{"compound": "2H-silicon carbide", "space_group": "P63mc", "system": "neutral carbon-site vacancy, 36-atom cell, C-rich growth conditions", "method": "PET-MAD-S 1.6 (machine-learned potential)", "formation energy [eV]": 4.58}
{"compound": "anatase-type tin dioxide", "system": "titanium at the tin position, 1 in every 10 substituted", "method": "PET-OMAD-S+D3(BJ) (machine-learned potential)", "substitution energy [eV]": -3.82}
{"compound": "potassium iodide (KI)", "space_group": "Pm-3m", "system": "(110) face, film 15.4 angstroms in thickness", "lab value": "KI (Fm-3m): ionisation energy 7.3 eV (photoemission threshold)", "method": "PBEsol+D3", "ionization energy [eV]": 5.07}
{"compound": "D019 Fe3Ga", "space_group": "P63/mmc", "system": "cadmium at the gallium position, 1 in every 6 substituted", "method": "GGA-PBEsol", "lattice constant a [Å]": 5.139, "lattice constant c [Å]": 4.138, "mean distance from the doped site to its 12 nearest neighbours [Å]": 2.627, "change in volume per atom [%]": 2.474}
{"compound": "NbW2MoS8", "space_group": "P3m1", "system": "neutral sulfur-site vacancy (site 8 of 8), 36-atom host supercell, chemical potentials taken from the elemental phases", "method": "PET-OMat-S (machine-learned potential)", "remark": "doubtful: it includes the strain energy of another functional's geometry", "formation energy [eV]": 2.78}
{"compound": "HfTiGa2As2", "space_group": "C2", "system": "(100) surface, 6.7 Å film", "method": "GGA-PBEsol", "surface energy [J/m2]": 1.45}
{"compound": "rock-salt SnAs", "space_group": "Fm-3m", "system": "P substituting for As, 1 in 16", "method": "PET-MAD-S 1.6 (machine-learned potential)", "substitution energy [eV]": 0.14}
{"compound": "BN", "space_group": "Cmc21", "system": "Si substituting for N, under +1.6% of biaxial strain in the (11-20) plane, 1 in 16", "method": "GGA-PBEsol", "lattice constant a [Å]": 2.580, "lattice constant b [Å]": 4.474, "lattice constant c [Å]": 4.273, "mean distance from the doped site to its 4 nearest neighbours [Å]": 1.841, "change in volume per atom [%]": 1.810}
{"compound": "ordered SnS1.5Te0.5", "space_group": "P3m1", "system": "neutral sulfur-site vacancy (site 3 of 3), simulation box of 24 atoms", "method": "DFT-LDA", "density of states within about 0.4 eV of the Fermi level [states/eV per atom]": 0.279}
{"compound": "3R-molybdenum ditelluride", "lab value": "MoTe2 (P63/mmc): volume 24.96 Å³/atom (diffraction)", "method": "rev-vdW-DF2", "volume [Å³/atom]": 25.7}
{"compound": "ordered Sb2S1.5Te1.5", "space_group": "C2/m", "system": "(010) face, film 8.2 angstroms in thickness", "method": "DFT-LDA", "surface energy [J/m2]": 0.40}
{"compound": "CoRu", "space_group": "Cmcm", "method": "DFT-LDA", "remark": "doubtful: it includes the strain energy of another functional's geometry", "formation energy [eV/atom]": 0.10}
{"compound": "Sc2TaNbO8", "space_group": "Immm", "system": "(001) face, film 6.8 angstroms in thickness", "method": "GGA-PBEsol", "mean distance to the nearest neighbour [Å]": 1.956, "distance between the film's outermost nuclei [Å]": 6.174, "shortest distance between two atoms [Å]": 1.874}
{"compound": "ordered PbS0.4Se0.6", "space_group": "C2/m", "method": "GGA-PBE", "lattice constant a [Å]": 14.38, "lattice constant b [Å]": 4.338, "lattice constant c [Å]": 10.62, "density [g/cm³]": 7.697, "mean distance to the nearest neighbour [Å]": 3.038, "β of the conventional cell [°]": 119.5}
{"compound": "Ni2SiO4", "space_group": "Fd-3m", "system": "neutral Si vacancy, 28-atom cell, from the pure elements", "method": "DFT-LDA", "remark": "doubtful: it includes the strain energy of another functional's geometry", "formation energy [eV]": 7.29}
{"compound": "Mo2TaNbO8", "space_group": "Cmm2", "method": "CHGNet 0.3.0 (machine-learned potential)", "remark": "doubtful: it relaxed to a cell whose proportions differ from the given one's by over 8%", "transverse speed of sound in a polycrystal [km/s]": 2.630, "elastic Debye temperature [K]": 380.8}
{"compound": "TaNb2CN2", "space_group": "Imm2", "system": "(010) face, film 4.4 angstroms in thickness", "method": "GGA-PBE", "mean distance to the nearest neighbour [Å]": 2.136, "distance between the film's outermost nuclei [Å]": 2.615, "shortest distance between two atoms [Å]": 2.001}
{"compound": "ThFe2CSi", "space_group": "Cmcm", "method": "MACE-MPA-0 (machine-learned potential)", "volume [Å³/atom]": 14.1}
{"compound": "NbWN2Cl2", "space_group": "Cm", "system": "2D slab, 2-layer", "method": "PBE+D3(BJ)", "cleavage energy [J/m2]": 0.63}
{"compound": "Cs3Sn2PbI9", "space_group": "P-3m1", "method": "SevenNet-0 (machine-learned potential)", "highest zone-centre vibration of the computed cell [cm⁻¹]": 112.3}
{"compound": "Cu2ScGaO4", "space_group": "P-3m1", "system": "neutral Ga interstitial, 32-atom cell", "method": "PW91", "remark": "doubtful", "net spin moment of the cell [μB]": 0.102, "largest spin moment on one atom [μB]": 0.022}
{"compound": "rock-salt InN", "space_group": "Fm-3m", "system": "neutral In vacancy, 32-atom cell, In-rich", "method": "PBE+D3(BJ)", "remark": "doubtful: it includes the strain energy of another functional's geometry", "formation energy [eV]": 4.03}
{"compound": "CuInAl", "system": "(110) surface slab, approx. thickness 9 Å, Mg instead of the outermost In", "method": "GGA-PBE", "work function [eV]": 3.81}
{"compound": "nickel gallium sulfide (NiGa2S4)", "system": "neutral nickel-site vacancy in a sheet, simulation box of 28 atoms", "method": "r²SCAN", "work function [eV]": 5.36}
{"compound": "Ag2AlGaTe4", "space_group": "I-4", "method": "GGA-PBEsol", "bulk modulus [GPa]": 50}
{"compound": "aluminum nitride (AlN)", "system": "(10-10) face, film 13.5 angstroms in thickness", "lab value": "bulk AlN (2H, P63mc): band gap 6.2 eV (300 K)", "method": "TPSS", "calculated smallest direct gap [eV]": 2.983}
{"compound": "BiSb3S3Te3", "space_group": "Cm", "system": "sheet, 2 layers", "method": "PBE+D3(BJ)", "mean distance to the nearest neighbour [Å]": 2.848, "height between the outermost atoms [Å]": 16.85, "mean spacing of the layers [Å]": 9.656}
{"compound": "aluminum antimonide (AlSb)", "method": "TPSS", "highest zone-centre vibration of the computed cell [cm⁻¹]": 334.4}
{"compound": "Al2CS", "space_group": "P3m1", "system": "Ga substituting for Al (4-fold site), 1 in 18", "method": "HSE06@PBE", "calculated widest gap near the Fermi level [eV]": 2.593, "calculated gap between filled and empty levels [eV]": 2.593}
{"compound": "Mg4CdZnAs4", "space_group": "P1", "system": "neutral cadmium-on-arsenic antisite defect (next to 1 Cd, 4 Mg and 2 Zn), 30-atom host supercell, chemical potentials taken from the elemental phases", "method": "GGA-PBEsol", "formation energy [eV]": 2.12}
{"compound": "Cd2AsPSe6", "space_group": "R3", "method": "PET-OMAD-S+D3(BJ) (machine-learned potential)", "bulk modulus [GPa]": 37}
{"compound": "Ca2P", "space_group": "R-3m", "system": "(10-11) face, film 7.1 angstroms in thickness", "method": "GGA-PBEsol", "calculated band gap [eV]": 0.00}